{"compound": "Au2(Se2O5)(SeO3)2", "space_group": "C2/c", "method": "r2SCAN", "average Au Bader charge [e]": 1.31, "average Se Bader charge [e]": 2.08, "average O Bader charge [e]": -0.99}
{"compound": "Y6Mg23Sb", "space_group": "Fm-3m", "method": "r2SCAN", "remark": "metallic, and in good metals electrons carry most of the heat", "B/G": 2.12, "v_l [km s⁻¹]": 5.16, "transverse elastic wave velocity v_t [km s⁻¹]": 2.77, "Debye sound velocity v_D [km s⁻¹]": 3.10, "Debye temperature (Θ_D) [K]": 317, "theoretical minimum κ_L [W/(m·K)]": 0.70}
{"compound": "Cu₂I₄Mn", "space_group": "P4̄2m", "method": "HSE06", "size of the largest magnetic moment inside any manganese atomic sphere [μ_B]": 4.51}
{"compound": "MgAlF5", "space_group": "Immm", "method": "r2SCAN shifted to the HSE06 gap", "refractive index for 589 nm light polarised parallel to the a-axis": 1.37, "index of refraction along b at a wavelength of 589 nm": 1.36, "refractive index n in the crystallographic c direction at λ = 589 nm": 1.36}
{"compound": "B₃Cd₅FO₉", "space_group": "Cm", "method": "r2SCAN", "electron mass in a direction 16° away from the perpendicular to the b–c plane [m₀]": 0.37, "electron effective mass m_e* along the b direction [m₀]": 0.40, "m_e* at 16° from c [m₀]": 0.42}
{"compound": "CaLaAgSi3", "space_group": "Fmmm", "method": "r2SCAN", "electric field gradient V_zz at Ca [×10²¹ V/m²]": -0.13, "EFG asymmetry parameter η at the Ca site": 0.49, "magnitude of the Ca quadrupole coupling constant [MHz]": 0.131, "highest-frequency Ca NQR line [MHz]": 0.027, "electric field gradient V_zz at La [×10²¹ V/m²]": 1.82, "EFG asymmetry parameter η at the La site": 0.57}
{"compound": "InPt₂Y", "space_group": "P6₃/mmc", "method": "r2SCAN", "lightness in the CIE L*a*b* color space": 76, "redness (a*)": 1, "b* (CIELAB color)": 6, "CIELAB chroma": 6}
{"compound": "ScVFe", "space_group": "Imma", "method": "r2SCAN", "average Sc Bader charge [e]": 1.41, "average V Bader charge [e]": -0.13, "average Fe Bader charge [e]": -1.28}
{"compound": "BaCaPd₂Zn₂", "space_group": "P3̄m1", "method": "r2SCAN", "remark": "metallic, and in good metals electrons carry most of the heat", "B/G": 2.77, "v_l [km s⁻¹]": 3.61, "transverse elastic wave velocity v_t [km s⁻¹]": 1.78, "Debye sound velocity v_D [km s⁻¹]": 2.00, "Debye temperature (Θ_D) [K]": 208, "theoretical minimum κ_L [W/(m·K)]": 0.49}
{"compound": "HgMnO₆Te", "space_group": "P312", "method": "r2SCAN+U", "μ_0M [T]": 0.31}
{"compound": "Sc2Rh3Pt3", "space_group": "Pmmm", "method": "r2SCAN", "reflectivity (450 nm) [%]": 57, "reflectivity (550 nm) [%]": 47, "reflectivity (633 nm) [%]": 61, "reflectivity (650 nm) [%]": 63}
{"compound": "C₁₈H₁₅NO₄", "space_group": "P1̄", "method": "r2SCAN+rVV10 shifted to the HSE06 gap", "photon energy hν at the 1 per micron onset of direct absorption [eV]": 2.86, "calculated onset energy in excess of the band gap E_g [eV]": 0.15, "photon energy hν at the 10 per micron onset of direct absorption [eV]": 2.89, "α_dir(589 nm) [per μm]": 0.00, "ideal PCE at 0.5 μm absorber thickness (direct transitions only) [%]": 5.9}
{"compound": "BiN₂SZr₄", "space_group": "P6̄m2", "method": "r2SCAN", "width of the photon-energy range with hyperbolic dispersion [eV]": 0.00, "average interband contribution to Im(ε) in the 800–2500 nm range": 38}
{"compound": "CoPb₃Zr₅", "space_group": "P6₃/mcm", "method": "r2SCAN", "Pb 6p PDOS per atom integrated over occupied states": 3.0, "E_F-referenced center of mass of the occupied Pb 6p partial DOS [eV]": -2.60}
{"compound": "Ra5Al5Pb", "space_group": "P-6m2", "method": "r2SCAN", "minimum Al–Al interatomic distance [Å]": 2.66, "Ra–Al nearest-neighbor distance [Å]": 3.65, "Ra–Pb nearest-neighbor distance [Å]": 3.68}
{"compound": "CdP₂Rb₂Se₆", "space_group": "P2₁/c", "method": "r2SCAN+rVV10", "Rb 4p PDOS per atom integrated over occupied states": 6.0, "normalized first moment of the occupied Rb 4p projected density of states about the VBM [eV]": -10.50, "Cd 4d PDOS per atom integrated over occupied states": 10, "normalized first moment of the occupied Cd 4d projected density of states about the VBM [eV]": -7.99, "P 3p PDOS per atom integrated over occupied states": 3.0, "Se 4p PDOS per atom integrated over occupied states": 4.7}
{"compound": "C₁₀H₉BrO₂", "space_group": "P1̄", "method": "r2SCAN+rVV10 shifted to the HSE06 gap", "principal refractive index at 589 nm (27° from b)": 1.57, "RI at 589 nm (vibration direction 28° from a)": 1.98, "refractive index (589 nm, 41° from c)": 2.55}
{"compound": "Al₂GeSiY₂", "space_group": "Amm2", "method": "r2SCAN", "reflectivity (450 nm) [%]": 53, "reflectivity (550 nm) [%]": 51, "reflectivity (633 nm) [%]": 53, "reflectivity (650 nm) [%]": 53}
{"compound": "C₈H₁₈N₂O₁₂Se₂V₂", "space_group": "P1̄", "method": "r2SCAN+U+rVV10", "E_above_hull [meV per atom]": 220, "calculated density [g/cm³]": 2.26}
{"compound": "Ca₈InMg₂", "space_group": "Imm2", "method": "r2SCAN", "Ca 3d PDOS at E_F (states/eV/Ca atom)": 0.75, "In 5s PDOS at E_F (states/eV/In atom)": 0.008, "In 5p PDOS at E_F (states/eV/In atom)": 0.74}
{"compound": "C₁₆H₂₀N₆O₈Zn", "space_group": "P1̄", "method": "r2SCAN with spin–orbit coupling", "spin splitting ΔE_VB [meV]": 0.00, "valence-band spin-splitting coefficient α [eV Å]": 0.00, "conduction-band spin splitting [meV]": 0.00, "spin-splitting parameter α of the conduction band [eV Å]": 0.00}
{"compound": "Mo₃ScW₂", "space_group": "P4/mmm", "method": "r2SCAN", "electric field gradient V_zz at Sc [×10²¹ V/m²]": -0.13, "EFG asymmetry parameter η at the Sc site": 0.00, "magnitude of the Sc quadrupole coupling constant [MHz]": 0.708, "highest-frequency Sc NQR line [MHz]": 0.152, "electric field gradient V_zz at W [×10²¹ V/m²]": -2.26, "EFG asymmetry parameter η at the W site": 0.00}
{"compound": "Sr2Mg3AgSn4", "space_group": "P-4m2", "method": "r2SCAN", "average Sr Bader charge [e]": 1.39, "average Mg Bader charge [e]": 1.44, "average Ag Bader charge [e]": -0.54, "average Sn Bader charge [e]": -1.64}
{"compound": "fresnoite-type Ba₂O₈Si₂V", "method": "r2SCAN+U shifted to the HSE06 gap", "ordinary refractive index at 589 nm": 1.73, "refractive index n in the crystallographic c direction at λ = 589 nm": 1.80}
{"compound": "C2H6N2O2", "space_group": "P21/c", "lab value": "volume = 8.68 Å³/atom (110 K, diffraction)", "method": "r2SCAN+rVV10", "cell volume per atom [A^3/atom]": 8.2}
{"compound": "BaCuInS3", "space_group": "Cmcm", "method": "r2SCAN", "incompressibility [GPa]": 58}
{"compound": "Ca₃MgSe₈Y₃", "space_group": "R3̄m", "method": "r2SCAN+rVV10", "interband ε_2 at 0.5 eV": 0.11, "interband ε_2 at 0.75 eV": 0.03, "interband ε_2 at 1 eV": 0.01, "interband ε_2 at 1.25 eV": 0.23, "interband ε_2 at 1.5 eV": 0.74, "interband ε_2 at 2 eV": 0.13}
{"compound": "AsCu₃S₃", "space_group": "C2/c", "lab value": "AsCu3S3 (I-43m): band gap = 1.0 eV (approximate)", "method": "r2SCAN", "E_g (r2SCAN, no SOC) [eV]": 1.04}
{"compound": "HLiO₇P₂V", "space_group": "P1̄", "method": "r2SCAN+U", "E_above_hull [meV per atom]": 49, "calculated density [g/cm³]": 3.08}
{"compound": "RbNaTl4", "space_group": "P6/mmm", "method": "r2SCAN", "magnitude of the Na quadrupole coupling constant [MHz]": 0.558, "highest-frequency Na NQR line [MHz]": 0.279, "electric field gradient V_zz at Tl [×10²¹ V/m²]": 17.2, "EFG asymmetry parameter η at the Tl site": 0.00}
{"compound": "rock-salt vanadium carbide", "method": "r2SCAN", "remark": "metallic, and in good metals electrons carry most of the heat", "electronic thermal conductivity LσT at 300 K (Wiedemann–Franz) [W/(m·K)]": 21, "B/G": 1.41, "v_l [km s⁻¹]": 10.3, "transverse elastic wave velocity v_t [km s⁻¹]": 6.24, "Debye sound velocity v_D [km s⁻¹]": 6.90, "Debye temperature (Θ_D) [K]": 991, "theoretical minimum κ_L [W/(m·K)]": 3.0}
{"compound": "AgCa₂Zn₆", "space_group": "Fm3̄m", "method": "r2SCAN", "average atomic basin volume of calcium from Bader analysis [Å^3]": 14.5, "average atomic basin volume of silver from Bader analysis [Å^3]": 23.2, "average atomic basin volume of zinc from Bader analysis [Å^3]": 20.7}